Computed values

formula; symmetry; method; ΔEf [eV per atom]; lab value
Ni₄GeS₄Se; R3m; PBEsol; -0.26; -
BaInTe₂F; P4/mmm; PBEsol; -1.39; -
CuNbS3; C2/m; MACE-MPA-0 (machine-learned potential); -0.51; -
lead molybdenum oxide Pb₂MoO₅; I4mm; r2SCAN; -1.74; Pb2MoO5 (C2/m): formation enthalpy -1274 kJ/mol (298.15 K, solution calorimetry)